## chalcopyrite CuGaS2 (I-42d)
strained cells' levels (r²SCAN, without spin-orbit coupling) results
electrons' deformation potential: 7.3 eV

## alpha-SnSe
rev-vdW-DF2 results
volume: 27.2 Å³ per atom
expt.: SnSe (Fm-3m): volume 27.27 Å³/atom (diffraction)

## Al1 Cd1 Cu1 S3 (#21), carriers: holes
HSE06 with spin-orbit coupling where it matters, averaged at 300 K, over all directions results
mean hole mass in HSE06: 1.86 mₑ

## Bi1 Nb1 O6 Ti1 (#1)
G0W0 from r²SCAN (with r²SCAN's spin-orbit coupling added) results
calculated least direct gap by G0W0 with spin-orbit coupling: 4.05 eV
calculated excess of the least direct gap over the band gap by G0W0 with spin-orbit coupling: 0.18 eV

## Bi2 O11 Ti4 (#15)
HSE06 results
lattice thermal conductivity along a at 300 K by the Boltzmann equation in HSE06: 2.68 W/(m K)
lattice thermal conductivity along b at 300 K by the Boltzmann equation in HSE06: 3.24 W/(m K)
lattice thermal conductivity along c at 300 K by the Boltzmann equation in HSE06: 2.42 W/(m K)
free path beyond which half of the heat is carried at 300 K by the Boltzmann equation in HSE06: 7.1 nm
mean lattice thermal conductivity with one isotope of each element at 300 K by the Boltzmann equation in HSE06: 2.79 W/(m K)
share of the heat-carrying phonons' scattering that is by four-phonon collisions at 300 K by the Boltzmann equation in HSE06: 8.8 %

## stannite Cu2HgGeTe4 (#121)
HSE06 with spin-orbit coupling where it matters, over all directions results
electron effective mass: 0.15 electron masses

## O2 Rb2 Sn1 (#19)
r2SCAN results
magnetic moment: 0.00 μB per atom

## Γ-Fe4Zn9
r2SCAN results
shear modulus: 52 GPa
Young's modulus: 135 GPa

## Ba1 Mn1 S2 (#62), gap: own, wavelength: 193, period: 100, width: 30, height: 150
r²SCAN, with independent particles results
film's refractive index n at 193 nm: 2.24
film's extinction coefficient k at 193 nm: 1.37

## Cu8 Si1 (#139)
r2SCAN results
magnetic moment: 0.00 μB per atom

## Al5 Ta4 (#139)
r2SCAN results
bulk modulus: 159 GPa

## Cr1 La1 O6 Te1 (#163)
r²SCAN+U results
magnetic moment: 0.00 μB per atom